[r²SCAN] Nd3Zn11 in Immm: formation energy = -0.4 eV/atom
[r²SCAN] Ca3Au4Zn2In2 in P-3m1: formation energy = -0.6 eV/atom
[r²SCAN] CaLa2Ga3 in P4/mmm: formation energy = -0.6 eV/atom
[r2SCAN+rVV10] Ba2Ca2Sb2Se in I4/mmm: formation energy = -1.5 eV/atom
[r2SCAN+rVV10] SeF in P1: formation energy = -1.1 eV/atom
[r2SCAN+rVV10] BiTeBr in P3m1: formation energy = -0.5 eV/atom; vs experiment: formation enthalpy = -127.2 kJ/mol (298 K, from decomposition vapour pressure data)
[r²SCAN] Mn2Ni9Zn in P4/mmm: formation energy = -0.2 eV/atom
[r²SCAN] USeS in Pnma: formation energy = -1.7 eV/atom
[r²SCAN] CrAu3 in P63/mmc: formation energy = -0.1 eV/atom
[r2SCAN+rVV10] Rb2PdCrS4 in Fddd: formation energy = -0.9 eV/atom
[r²SCAN] monoclinic Gd2W3O12: formation energy = -2.8 eV/atom; vs experiment: formation enthalpy = -4607 kJ/mol (298 K)
[r²SCAN] IrIn2Sn in Cmcm: formation energy = -0.2 eV/atom
[r²SCAN] SrAl3 in P6_3/mmc: formation energy = -0.2 eV/atom
[r²SCAN] Y2Pd9Cu in P4/mmm: formation energy = -0.6 eV/atom
[r²SCAN] Yb2Zr4O11 in Cm: formation energy = -3.7 eV/atom
[r²SCAN] PrPmO2(O2) in Cm: formation energy = -3.1 eV/atom
[r²SCAN] LaMgAuSi2 in I-4m2: formation energy = -0.7 eV/atom
[r²SCAN] CaLa2Y in R-3m: formation energy = 0.0 eV/atom
[r²SCAN] BaAu2ZnAl in I-4m2: formation energy = -0.6 eV/atom
[r²SCAN] Sc4Pd7Ga6 in Im-3m: formation energy = -0.8 eV/atom
[r2SCAN+rVV10] YInSe3 in R3m: formation energy = -1.4 eV/atom
[r²SCAN] NiCuZnGa in P4mm: formation energy = -0.2 eV/atom
[r²SCAN] BaAg2GaF8 in P-1: formation energy = -2.5 eV/atom
[r²SCAN] ScPt5Al in P4/mmm: formation energy = -1.0 eV/atom